{"formula": "In2AsSb", "sg": "P4/nmm", "xc": "LDA", "remark": "doubtful: it includes the strain energy of another functional's geometry", "formation enthalpy [eV per atom]": 0.02}
{"formula": "Na4Sn2Se3STe2", "sg": "P1", "xc": "r2SCAN", "remark": "without LO-TO splitting", "ω_max(Γ) [1/cm]": 365}
{"formula": "NbNi2In", "sg": "P4/mmm", "xc": "PBEsol", "remark": "without LO-TO splitting", "ω_max(Γ) [1/cm]": 250}
{"formula": "CdGdPtGe2", "sg": "F222", "xc": "PBEsol+U", "net spin moment [Bohr magnetons per atom]": 1.42}
{"formula": "YNiHgSi2", "sg": "I-4m2", "xc": "LDA", "average DOS within approximately ±0.2 eV of the Fermi level [states/eV per atom]": 0.251}
{"formula": "V3Cu4", "sg": "P6/mmm", "xc": "r2SCAN", "average DOS within approximately ±0.2 eV of the Fermi level [states/eV per atom]": 0.647}
{"formula": "CuHg2InTe4", "sg": "Cm", "xc": "PBEsol", "ρ_calc [g/cm^3]": 7.096, "average nearest-neighbour interatomic distance [Å]": 2.681, "a-axis lattice constant [Å]": 16.63, "b-axis lattice constant [Å]": 4.476, "unit-cell parameter c [Å]": 7.740, "β (conventional cell) [deg]": 117.7}
{"formula": "HfSnO4", "sg": "I-4m2", "xc": "r2SCAN", "formation enthalpy [eV per atom]": -2.84}
{"formula": "Hf2PtSe3STe2", "sg": "Cm", "xc": "rVV10", "atomic volume [A^3/atom]": 26.0}
{"formula": "ZrHf2S2Se4", "sg": "P3m1", "xc": "LDA", "atomic volume [A^3/atom]": 22.6}
{"formula": "PdRhIn2", "sg": "Fm-3m", "xc": "HSE06", "remark": "doubtful: it includes the strain energy of another functional's geometry", "formation enthalpy [eV per atom]": -0.65}
{"formula": "Mg5Cd3C4", "sg": "P-43m", "xc": "HSE06", "electron effective mass m* [mₑ]": 0.09}
{"formula": "quaternary Heusler MnCoNiSn", "case": "-0.5% biaxial strain in the (001) plane", "xc": "LDA", "calculated bandgap energy [eV]": 0.00}
{"formula": "BaZnNiGa", "sg": "R3m", "xc": "PBEsol", "remark": "without LO-TO splitting", "ω_max(Γ) [1/cm]": 230}
{"formula": "Rb6Au4BrCl", "sg": "I4/mmm", "xc": "BEEF-vdW", "elastic modulus C13 [GPa]": 5.88, "elastic modulus C33 [GPa]": 26.62, "elastic modulus C44 [GPa]": 5.34, "ν_H": 0.263, "longitudinal sound velocity v_l (polycrystalline) [km/s]": 2.063, "transverse elastic wave velocity in the polycrystal [km/s]": 1.171}
{"formula": "Ba2ZrSnO6", "sg": "Fm-3m", "case": "at 1.5 GPa", "xc": "r2SCAN", "calculated minimum direct energy gap [eV]": 4.949, "experimental value": "BaZr0.5Sn0.5O3 (alloy, Pm-3m) at ambient pressure: band gap = 4.2 eV (UV-vis diffuse reflectance at room temperature)"}